Calculations on intermetallic Co5Ag3 [#25] with r²SCAN (remark: doubtful) yield a mean density of states in a window of roughly ±0.2 eV centred on E_F of 0.693 states/eV per atom.
Calculations on C6H18Cl4P2Si [#14] (at 1 gigapascals) with rVV10 yield a mean atomic volume of 10.3 Å³/atom. As measured, C6H18Cl4P2Si (P21/c) at ambient pressure has a volume of 11.17 Å³/atom (120 K, diffraction).
With PET-MAD-S 1.6 (machine-learned potential), we obtain for intermetallic Ti2TaIr [#131] a bulk modulus B of 170 GPa.
With GGA-PBEsol, we obtain for Zn2GeSn3O6 [#8] an enthalpy of formation of -1.24 eV atom⁻¹.
Calculations on CaZrN2O8 [#147] with mBJ yield a calculated minimum direct band gap of 4.316 eV.
Calculations on Ag3AlGa2S6 [P31c] (+2.4% uniaxial strain along [11-20]) with B1WC yield a calculated minimum direct band gap of 2.260 eV.
Calculations on intermetallic TiZr3Pt4 [#47] with GGA-PBEsol yield an enthalpy of formation of -0.90 eV atom⁻¹.
Calculations on CaSbAsO6 [#149] with HSE12 yield a calculated energy band gap of 5.63 eV.
Calculations on CaCePd2As2 (calcium cerium palladium arsenide) [#51] with GGA-PBEsol yield a mean atomic volume of 20.3 Å³/atom.
Calculations on Mn3ZnGe2 (manganese zinc germanide) [#191] with HSE yield a mean density of states in a window of roughly ±0.2 eV centred on E_F of 0.298 states/eV per atom, a near-E_F spin polarization of -9.72 % and a maximum local spin moment of 3.128 μB.
Calculations on WNi [Pmma] with BLYP yield a mean atomic volume of 13.9 Å³/atom.
Calculations on VWNi8 [Pmmm] with GGA-PBEsol yield a mean density of states in a window of roughly ±0.2 eV centred on E_F of 1.425 states/eV per atom.
Calculations on CsHSe [#11] with GGA-PBEsol yield a lowest zone-centre optic mode frequency (negative when imaginary) of 14.20 1/cm, a relative permittivity ε_r (electronic contribution, averaged over directions) of 3.199 and a long-wavelength index of refraction (isotropic average) of 1.788.
Calculations on CaMg2Ag4 [I4/mmm] with r²SCAN yield a reflectance (589 nm) of 81.36 %, a real refractive index (589 nm) of 0.957, an absorption index k at 589 nm of 4.087, a real refractive index (193 nm) of 0.805 and an absorption index k at 193 nm of 1.352.
With GGA-PBEsol, we obtain for Ca4MgTe5 (calcium magnesium telluride) [#166] a m_e* of 0.36 m₀.
Calculations on SrSb4O6Br2 [I4/mmm] with SevenNet-l3i5+D3(BJ) (machine-learned potential) yield a mean atomic volume of 17.6 Å³/atom.